Computed values

| compound | symmetry | case | functional | remark | volume [Å³/atom] | measured |
|---|---|---|---|---|---|---|
| Fe5ZnO8 | F-43m, No. 216 | - | SevenNet-l3i5 (machine-learned potential) | - | 11.3 | - |
| Ta4Co7Cu | C2/m | -0.5% biaxial strain in the (100) plane | EAM (force field) | - | 13.0 | - |
| SrRuO3 | Cmcm, No. 63 | pressurized to 5 GPa | DFT-PBEsol | - | 11.5 | SrRuO3 (Pnma) at ambient pressure: volume 12.08 Å³/atom (diffraction) |
| PtNi5 | Cmmm | +1% uniaxial strain along [001] | MEAM (force field) | - | 11.6 | - |
| BiPbP12 | P-1, No. 2 | - | SevenNet-l3i5 (machine-learned potential) | doubtful: it relaxed to a cell whose proportions differ from the given one's by over 8% | 19.3 | - |
| In5AlAs6 | Cm | -3% uniaxial strain along [100] | DFT-PBE | - | 28.1 | - |
| tetragonal K2SnBr6 | - | ε_biax = +1.2% in the (001) plane | DFT-PBE | - | 36.0 | - |
| SrGa2 | P6/mmm, No. 191 | - | PET-OMAD-S (machine-learned potential) | - | 25.0 | - |
| TiNbFe4 | P3m1, No. 156 | - | DFT-PBE | - | 12.9 | - |
| SnSiO4 | P2 | -2% biaxial strain in the (001) plane | DFT-PBEsol | - | 14.4 | - |
| RbScTiO4 | I4mm, No. 107 | - | DFT-r2SCAN | - | 15.2 | - |
| ordered Hf0.75Ti0.25N | Pm-3m, No. 221 | ε_biax = -1.5% in the (001) plane | DFT-r2SCAN | - | 10.8 | - |
| LiIrGa2 | Fm-3m, No. 225 | ε_biax = -1.5% in the (001) plane | DFT-PBEsol | - | 13.7 | unstrained LiIrGa2 (Fm-3m): volume 13.53 Å³/atom (diffraction) |
| ThCr2Si2-type BaRu2As2 | I4/mmm | - | DFT-PBEsol | - | 20.7 | - |
| NiCu2Zn | P4/mmm, No. 123 | - | PET-MAD-S 1.6 (machine-learned potential) | - | 11.5 | volume 12.01 Å³/atom (diffraction) |
| NbNiAl2 | Fm-3m, No. 225 | - | DFT-r2SCAN | - | 14.3 | - |
| TaWC2 | Fd-3m, No. 227 | - | DFT-PBE | - | 10.9 | - |
| ordered In0.625Ga0.375N | P-4, No. 81 | - | DFT-PBE | - | 14.3 | - |
| GeAs2S2Te2 | Cm, No. 8 | pressurized to 2 GPa | DFT (LDA) | - | 23.5 | - |
| BaScGeH | P-6m2, No. 187 | - | DFT-PBEsol | - | 21.9 | - |
| BaFeC2O6 | R-3c, No. 167 | - | PBE+U | - | 13.1 | - |
| zinc-blende ZnS | F-43m | +1.5% uniaxial strain along [111] | DFT-PBEsol | - | 19.4 | unstrained ZnS (F-43m): volume 19.84 Å³/atom (diffraction) |
| alpha-MgCl2 | - | - | PBE+D3(BJ) | - | 22.1 | volume 21.88 Å³/atom (diffraction) |
| ordered Ba0.5Sr0.5TaO3 | Amm2, No. 38 | pressurized to 4 GPa | DFT-PBE | - | 13.3 | - |